Na6ZnSn2 in C2/m, (010) surface plane, 5.4 Å film
functional: r2SCAN
electronic density of states near the Fermi level (within about 0.2 eV): 0.155 states/eV per atom

NiCuAl2 in P4/mmm, (110) surface plane, 4.1 Å film
functional: PBEsol
electronic density of states near the Fermi level (within about 0.2 eV): 0.362 states/eV per atom

In2Al2N3P in Cm, (010) surface, 3.5 Å film
functional: r2SCAN
calculated direct gap Eg,dir: 2.521 eV

Zn5S3SeTe in Imm2
functional: Stillinger-Weber (force field)
incompressibility: 89 GPa

NiCoSi4 in R-3m, neutral vacant cobalt site, 24-atom cell, from the pure elements
functional: MACE-MPA-0 (machine-learned potential)
energy of formation: 2.9 eV

TiMoS4 in P-6m2, As substituting for S (next to 3 Mo), 1 in 16
functional: rev-vdW-DF2
remark: doubtful: it includes the strain energy of another functional's geometry
energy of substitution: 2.0 eV

scandium niobate in Cmc2_1
functional: LDA
electron effective mass: 1.46 mₑ

ordered ZnS0.8Se0.2 in Imm2
functional: r2SCAN
electron effective mass: 0.18 mₑ

GeSi2 in C2/m, (001) surface plane, 13.5 Å film, hydrogen-capped
functional: PBE
valence band maximum below the vacuum level: 4.5 eV

Pb2SeS in P4/mmm, (110) surface, 9.2 Å film
functional: PBE0@PBE
valence band maximum below the vacuum level: 5.1 eV

Ge2BiSbTe4Se in Cm
functional: PBEsol
mean atomic volume: 30 Å3/atom

cubic strontium fluoride in Fm-3m, (311) surface plane, 10.6 Å film
functional: LDA
valence band maximum below the vacuum level: 7.3 eV
experiment: SrF2 (Fm-3m): ionisation energy 10.96 eV (printed as work function, Fermi energy plus half the gap)

Pb3ZrSn2O9 in Amm2
functional: LAK
harmonic average of the effective mass of holes over crystal directions: 1.023 mₑ

Ba2Mg3Zr2Co2 in P2/m
functional: PET-OMat-S (machine-learned potential)
VRH shear modulus G: 19.95 GPa
polycrystalline Young's modulus (Hill): 50.75 GPa
νH: 0.272
longitudinal wave speed cL in a polycrystal: 3.681 km s⁻¹
polycrystalline transverse sound velocity: 2.061 km s⁻¹
θD^el: 232.2 K

Mg2SnSiN4 in I-4, (100) surface plane, 11.8 Å film
functional: PET-OMAD-S (machine-learned potential)
γ_surf: 2.9 J m⁻²

Rb2SbCl6, film with its surfaces parallel to the (111) planes, about 12 Å thick, with Cs for the outermost Rb
functional: PBEsol
average nearest-neighbour interatomic distance: 2.744 Å
thickness d from the bottommost to the topmost atom: 8.698 Å
distance from a substituted site to the nearest host atom in the film: 3.527 Å

Ga4Al2AsN3P2 in C2
functional: PBE0@PBE
calculated bandgap: 1.6 eV

c-silicon, (111) surface plane, 15.8 Å film, hydrogen-capped
functional: HSE06
electron affinity: 3.6 eV

TiB in Pnma
functional: PBEsol
lattice constant a: 6.063 Å
length of lattice vector b: 3.033 Å
unit-cell edge length c: 4.528 Å
density ρ: 4.680 g/cm^3
average nearest-neighbour interatomic distance: 2.070 Å
minimum interatomic distance: 1.804 Å
experiment: a = 6.12, b = 3.06, c = 4.56 Å (diffraction, on the paper's own axes), density 4.52 g/cm³

In2PAs in P3m1, Se substituting for P (site 2 of 3), 1 in 9
functional: PBEsol
lattice constant a: 4.244 Å
unit-cell edge length c: 20.78 Å
⟨d⟩ from the doped site to its 4 NNs: 2.740 Å
ΔV_atom/V_atom: 1.514 %

In3P2Sb in C222
functional: r2SCAN
formation enthalpy: -0.3 eV per atom

GeSb2Se4 in R3m, sheet, 1 layer
functional: rev-vdW-DF2
remark: doubtful
electron affinity: 5.7 eV

Li2Zn in R3m, (11-20) surface plane, 8.5 Å film
functional: PBE+D4
electron work function: 2.6 eV

ordered NiGe0.5Si0.5 in Pmc2_1, (010) surface plane, 11.2 Å film
functional: PBE
remark: doubtful: it includes the strain energy of another functional's geometry
γ_surf: 1.9 J m⁻²